First-principles data

According to hybrid DFT (HSE06), Ag4As2O5 (Pnna) has a calculated band gap of 3.29 eV.
According to DFT (r2SCAN), TaFe2B2 (I4/mmm) has a shear modulus of 154 GPa and a Young's modulus of 380 GPa.
At the r2SCAN, with HSE06's ε∞ level, samarium chromite (SmCrO₃) (Pnma, orthorhombic) shows a static dielectric constant of 16.5. Experimentally, SmCrO3 (Pnma) has a static permittivity of 23.7 (polycrystal, impedance spectroscopy).
At the a search for surface states (r2SCAN) level, GaAl₂N₃ (Cmc2₁, orthorhombic) (face: (0 1 0)) shows a calculated part of the gap that surface states fill of 1.10 eV, a calculated reach of filled surface states into the gap of 0.34 eV and a calculated reach of empty surface states into the gap of 0.77 eV.
At the DFT (r2SCAN) level, HfMnB₃(131) (Cmcm, orthorhombic) (without spin polarization) shows a surface energy of 2.61 J/m2.
At the a search for surface states (r2SCAN) level, Ti₃GeO₈ (Immm, orthorhombic) (remark: may differ on a face or cut of like energy) shows a calculated part of the gap that surface states fill of 0.16 eV, a calculated reach of filled surface states into the gap of 0.00 eV and a calculated reach of empty surface states into the gap of 0.16 eV.
At the DFT (r2SCAN) level, a neutral O vacancy in Ba2Lu2O5 (Ima2) (O-rich) shows a formation energy of 6.10 eV.
At the hybrid DFT (HSE06) level, PbZr₂TiO₈ (P2, monoclinic) shows a calculated least direct gap of 3.51 eV.
According to DFT (r2SCAN), XA-type Fe₂CoSi(110) has a surface energy of 2.31 J/m2.
According to DFT (r2SCAN), Co₃CdN(100) (Pm-3m, cubic) has an adsorption energy of H by r2SCAN of -0.50 eV, an adsorption energy of S by r2SCAN of -2.194 eV and an adsorption energy of H less that of S by r2SCAN of 1.70 eV.
At the r2SCAN+U+rVV10 level, vanadium(III) oxybromide (VOBr) (Pmmn, orthorhombic) shows a density of 4.51 g/cm³ and an energy above competing phases of -4 meV/atom. Measurements on VOBr (Pmmn) find a density of 4.53 g/cm³ (X-ray density).
According to DFT (r2SCAN), Ag₂ZnSiO₄ (Pc, monoclinic) has a binding energy of a hydrogen-like donor of 67.9 meV, an orbital radius of a hydrogen-like donor of 11.4 Å and a static permittivity that screens a point charge of 9.4.
According to DFT (r2SCAN), Ti3V3C (Fd-3m) has a net magnetic moment of 0.10 μB/atom.
According to DFT (r2SCAN), CuMg3O4 (I4/mcm) has a formation energy of -2.42 eV/atom.
At the r2SCAN, from the Fermi surface level, B82-Zr₂Al shows a mean plasma frequency of 3.91 eV.
According to hybrid DFT (HSE06), BiIn₁₇Mo₃O₃₆ (P1, triclinic) has a calculated band gap with spin-orbit coupling of 2.68 eV, a density of 7.07 g/cm³ and an energy above competing phases of 50 meV/atom.
At the r2SCAN+rVV10 level, K₂Cu₂Te₅ (Cmcm, orthorhombic) shows a bulk modulus of 28 GPa.
At the DFT (r2SCAN) level, BaCaSi (Pnma, orthorhombic) (temperature: 300, carriers: electrons, doping: 19) shows a polar phonon's effective energy of 25 meV and a longitudinal modulus, as AMSET was given it of 60 GPa.
At the r2SCAN+rVV10 level, CsBiHgSe₃ (Cmcm, orthorhombic) shows a volume of 31.8 Å³/atom.
According to DFT (r2SCAN), interstitial Li in ZnMoN2 (P63mc) has a binding energy of one added Li atom of -1.00 eV, a voltage for one added Li atom of -1.00 V, a volume that one added Li atom takes up of 5.5 Å³ and a change of the cell's net moment with one Li atom added of 0.00 μB.
According to DFT (r2SCAN), Y₂OsC₂(101) (Pnma, orthorhombic) has a work function of 3.27 eV.
According to the study of doping limits (r2SCAN+rVV10, against HSE06's band edges), Cu₂CdSnSeS₃ (Cm, monoclinic) has a n-type doping limit below the conduction-band bottom of 0.22 eV and a p-type doping limit above the valence-band top of 0.19 eV.
At the hybrid DFT (HSE06) level, SbAsSe₃ (P2₁/c, monoclinic) shows a calculated least direct gap of 1.98 eV.
According to DFT (r2SCAN), SrCu₃O₄ (Cmmm, orthorhombic) has a formation energy of -1.33 eV/atom.
At the r2SCAN+U level, a neutral vacant oxygen site in Bi₂MgMnO₆ (R3, rhombohedral) (oxygen-rich environment) shows a formation energy of 2.99 eV.
According to DFT (r2SCAN), ZrBeAsP (Cc, monoclinic) has a net magnetic moment of 0.00 μB/atom.
According to DFT (r2SCAN), La4S3I (P63/mmc) has a bulk modulus of 66 GPa.
At the hybrid DFT (HSE06) level, famatinite-type In₃GaAs₄ shows a calculated least direct gap of 0.61 eV. In the lab, In0.75Ga0.25As (alloy, F-43m) shows a band gap of 0.57 eV (12 K, band-to-band photoluminescence peak).
According to DFT (r2SCAN), the (131) surface of TbNi4Si (Cmmm) (no spin) has a work function of 4.15 eV.
According to r2SCAN+rVV10, Sc₂GaTe (Cmcm, orthorhombic) has a bulk modulus of 72 GPa.
At the DFT (r2SCAN) level, Ni₄Cu₄Zn(211) (I4/mmm, tetragonal) shows a surface energy of 2.05 J/m2.
According to DFT (r2SCAN), a neutral vacant oxygen site in Nb₄O₅ (Cmmm, orthorhombic) (oxygen-rich environment) has a formation energy of 6.04 eV.